DFT results

PBE+U predicts that Mg17Gd6Sn6C in Fm-3m has an a-axis length of 14.20 Å. DFT (PBEsol) predicts that GeSi2O6 in C2 (+1.2% biaxial strain parallel to (001)) has an a-axis length of 8.763 Å, a b-axis length of 4.978 Å, a lattice parameter c of 5.481 Å, a mass per unit volume of 3.123 g/cm3, a ⟨dNN⟩ of 1.635 Å and a minimum distance from Ge to its nearest neighbors of 1.740 Å. DFT (PBEsol) predicts that Sr3Ge2As4 in P21/c has an a-axis length of 7.591 Å, a b-axis length of 18.41 Å, a lattice parameter c of 7.448 Å, a mass per unit volume of 4.861 g/cm3, a ⟨dNN⟩ of 2.666 Å and a cell angle beta (conventional cell) of 111.7 degrees. Experimentally, Sr3Ge2As4 (P21/c) has a = 7.625, b = 18.514, c = 7.47 Å (diffraction structure determination, on the paper's own axes). r2SCAN meta-GGA predicts that PbTi2SnO6 in P4/mmm has an a-axis length of 3.925 Å, a lattice parameter c of 7.850 Å, a mass per unit volume of 7.106 g/cm3, a ⟨dNN⟩ of 2.122 Å, a minimum distance from O to its nearest neighbors of 1.952 Å and a first-shell O bond distance (max.) of 1.973 Å. r2SCAN meta-GGA gives Cd3Zn2S3Se2 in Cm an a-axis length of 13.59 Å, a b-axis length of 4.074 Å, a lattice parameter c of 10.01 Å, a mass per unit volume of 4.962 g/cm3, a ⟨dNN⟩ of 2.423 Å and a cell angle beta (conventional cell) of 119.3 degrees. DFT (PBE) gives MnFe5Co in Cm (+1% biaxial strain in the (100) plane) an a-axis length of 8.462 Å, a b-axis length of 4.047 Å, a lattice parameter c of 4.760 Å, a mass per unit volume of 8.047 g/cm3, a ⟨dNN⟩ of 2.438 Å and a minimum distance from Co to its nearest neighbors of 2.429 Å. DFT (PBE) predicts that CuZn2Te3 in P3m1 (at 2 GPa) has an a-axis length of 4.240 Å, a lattice parameter c of 10.42 Å, a mass per unit volume of 5.907 g/cm3, a ⟨dNN⟩ of 2.590 Å and an avg. NN distance at the Cu site (4 neighbors) of 2.562 Å. DFT (PBEsol) predicts that HfTi3Si2Ge2 in Pm (at 1.5 GPa) has an a-axis length of 5.080 Å, a b-axis length of 3.686 Å, a lattice parameter c of 6.619 Å, a mass per unit volume of 7.015 g/cm3, a ⟨dNN⟩ of 2.526 Å and a minimum distance from Si to its nearest neighbors of 2.468 Å. DFT (PBE) gives MnPt6Ni5 in P4/mmm (+1% biaxial strain parallel to (001)) an a-axis length of 2.765 Å, a lattice parameter c of 21.55 Å, a mass per unit volume of 15.31 g/cm3, a ⟨dNN⟩ of 2.648 Å, a minimum distance from Mn to its nearest neighbors of 2.713 Å and a first-shell Mn bond distance (max.) of 2.765 Å. PBE+U predicts that Li2MoNi3O8 in P63mc has an a-axis length of 5.868 Å and a lattice parameter c of 9.562 Å. DFT (PBE) predicts that CaSrTi2O6 in Pmm2 has an a-axis length of 3.878 Å, a b-axis length of 7.755 Å, a lattice parameter c of 4.078 Å, a mass per unit volume of 4.324 g/cm3, a ⟨dNN⟩ of 2.013 Å and a minimum distance from O to its nearest neighbors of 1.807 Å. rev-vdW-DF2 predicts that GeZrO3 in I4/m has an a-axis length of 12.79 Å, a lattice parameter c of 3.898 Å, a mass per unit volume of 4.411 g/cm3, a ⟨dNN⟩ of 1.929 Å, a minimum distance from Zr to its nearest neighbors of 1.941 Å and a first-shell Zr bond distance (max.) of 2.056 Å. DFT (PBE) gives GeSiCSn in R3m an a-axis length of 3.714 Å, a lattice parameter c of 38.09 Å, a mass per unit volume of 5.067 g/cm3, a ⟨dNN⟩ of 2.179 Å, a minimum distance from Si to its nearest neighbors of 1.918 Å and a first-shell Si bond distance (max.) of 2.417 Å. DFT (PBEsol) predicts that TaWMoP3 in P3m1 has an a-axis length of 3.231 Å, a lattice parameter c of 9.697 Å, a mass per unit volume of 10.49 g/cm3 and a ⟨dNN⟩ of 2.457 Å. rev-vdW-DF2 predicts that 2H-tungsten diselenide in P63/mmc has an a-axis length of 3.303 Å, a lattice parameter c of 13.09 Å, a mass per unit volume of 9.178 g/cm3, a ⟨dNN⟩ of 2.546 Å, a minimum distance from W to its nearest neighbors of 2.546 Å and a first-shell W bond distance (max.) of 2.546 Å. When WSe2 (P63/mmc) is measured, a = 3.3 Å and the density is 9.32 g/cm³. PBE+D3(BJ) gives TiZr2TaSe8 in C2/m (+0.75% biaxial strain parallel to (100)) an a-axis length of 24.78 Å, a b-axis length of 3.624 Å, a lattice parameter c of 6.279 Å, a mass per unit volume of 6.349 g/cm3, a ⟨dNN⟩ of 2.631 Å and a minimum distance from Se to its nearest neighbors of 2.588 Å. DFT (PBE) predicts that CoWP in Pnma (+3% biaxial strain parallel to (001)) has an a-axis length of 5.962 Å, a b-axis length of 3.866 Å, a lattice parameter c of 6.593 Å, a mass per unit volume of 11.96 g/cm3, a ⟨dNN⟩ of 2.252 Å and a minimum distance from W to its nearest neighbors of 2.365 Å. DFT (PBEsol) predicts that Ni4GeSi in P-6m2 has an a-axis length of 3.923 Å, a lattice parameter c of 4.968 Å, a mass per unit volume of 8.415 g/cm3 and a ⟨dNN⟩ of 2.324 Å. DFT (PBE) predicts that Nb2CN in P3m1 (-3% [1-100] uniaxial strain) has an a-axis length of 3.235 Å, a lattice parameter c of 5.861 Å, a mass per unit volume of 6.472 g/cm3, a ⟨dNN⟩ of 2.031 Å, a minimum distance from N to its nearest neighbors of 2.030 Å and a first-shell N bond distance (max.) of 2.124 Å. DFT (PBEsol) gives ZrGa2-type TiAl2 (+0.75% biaxial strain parallel to (001)) an a-axis length of 3.932 Å, a b-axis length of 12.14 Å, a lattice parameter c of 3.950 Å, a mass per unit volume of 3.586 g/cm3, a ⟨dNN⟩ of 2.725 Å and a minimum distance from Ti to its nearest neighbors of 2.729 Å. As measured, TiAl2 (Cmmm) has a = 3.959, b = 12.094, c = 4.032 Å (diffraction, on the paper's own axes). As measured, unstrained TiAl2 (I41/amd) has a density of 3.512 g/cm³ (X-ray density). r2SCAN meta-GGA predicts that SrInVO4 in I4mm (under an applied pressure of 5 GPa) (remark: doubtful: the cells may be in different spin or electronic states, so their differences needn't come from the stated change) has an a-axis length of 3.763 Å, a lattice parameter c of 12.46 Å, a mass per unit volume of 5.972 g/cm3, a ⟨dNN⟩ of 2.048 Å, a minimum distance from In to its nearest neighbors of 2.370 Å and a first-shell In bond distance (max.) of 2.703 Å. DFT-LDA gives Sr2HfSnO6 in I4/m an a-axis length of 5.638 Å, a lattice parameter c of 8.158 Å, a mass per unit volume of 7.280 g/cm3 and a ⟨dNN⟩ of 2.143 Å. DFT (PBEsol) predicts that ZrGe2 in Cmcm has an a-axis length of 3.792 Å, a b-axis length of 14.88 Å, a lattice parameter c of 3.771 Å, a mass per unit volume of 7.385 g/cm3, a ⟨dNN⟩ of 2.675 Å and a minimum distance from Zr to its nearest neighbors of 2.754 Å. In experiments on ZrGe2 (Cmcm), a = 3.789, b = 14.975, c = 3.761 Å (cell quoted from the structure determination in Acta Cryst. 10, on the paper's own axes). PBE+U predicts that Na6Fe5Ag2O10 in P1 has an a-axis length of 5.773 Å, a b-axis length of 8.309 Å and a lattice parameter c of 8.326 Å. PBE+D3(BJ) predicts that TiMoS3Se in P3m1 (-1.5% [11-20] uniaxial strain) has an a-axis length of 3.248 Å, a lattice parameter c of 12.11 Å, a mass per unit volume of 4.836 g/cm3, a ⟨dNN⟩ of 2.420 Å, a minimum distance from Se to its nearest neighbors of 2.538 Å and a first-shell Se bond distance (max.) of 2.549 Å. PBE+D3(BJ) gives AlB2N3 in P-3m1 an a-axis length of 2.703 Å, a lattice parameter c of 20.47 Å, a mass per unit volume of 2.324 g/cm3 and a ⟨dNN⟩ of 1.592 Å. DFT (PBE) gives alpha-hafnium an a-axis length of 3.201 Å, a lattice parameter c of 5.054 Å, a mass per unit volume of 13.22 g/cm3 and a ⟨dNN⟩ of 3.131 Å. In experiments on it, a = 3.206, c = 5.087 Å (hexagonal) and the density is 13.1 g/cm³ (α, 300 K). DFT (PBE) predicts that CoAgCu2 in C2/m (+2% biaxial strain parallel to (001)) has an a-axis length of 8.839 Å, a b-axis length of 2.679 Å, a lattice parameter c of 4.645 Å, a mass per unit volume of 9.042 g/cm3, a ⟨dNN⟩ of 2.595 Å and a minimum distance from Co to its nearest neighbors of 2.585 Å. DFT (PBEsol) predicts that ScGaAl2N4 in Pm (+0.75% [010] uniaxial strain) has an a-axis length of 5.089 Å, a b-axis length of 3.246 Å, a lattice parameter c of 5.619 Å, a mass per unit volume of 4.020 g/cm3, a ⟨dNN⟩ of 1.917 Å and a minimum distance from Sc to its nearest neighbors of 2.024 Å. DFT (PBEsol) predicts that Li4MoCrO8 in Amm2 (-2.4% [010] uniaxial strain) has an a-axis length of 6.295 Å, a b-axis length of 5.667 Å, a lattice parameter c of 8.639 Å, a mass per unit volume of 3.273 g/cm3, a ⟨dNN⟩ of 1.785 Å and a minimum distance from O to its nearest neighbors of 1.641 Å. r2SCAN meta-GGA predicts that Hf3TiO8 in Amm2 has an a-axis length of 3.524 Å, a b-axis length of 7.031 Å, a lattice parameter c of 10.35 Å, a mass per unit volume of 9.208 g/cm3 and a ⟨dNN⟩ of 1.994 Å. r2SCAN meta-GGA gives rutile tin dioxide (+2% biaxial strain parallel to (110)) an a-axis length of 4.790 Å, a lattice parameter c of 3.265 Å, a mass per unit volume of 6.684 g/cm3, a ⟨dNN⟩ of 2.074 Å, a minimum distance from Sn to its nearest neighbors of 2.053 Å and a first-shell Sn bond distance (max.) of 2.105 Å. Measurements on unstrained SnO2 (rutile, P42/mnm) find a = 4.738, c = 3.188 Å (299 K, X-ray diffraction). Measurements on unstrained SnO2 (tetragonal, P42/mnm) find a density of 6950 kg/m³ (293 K).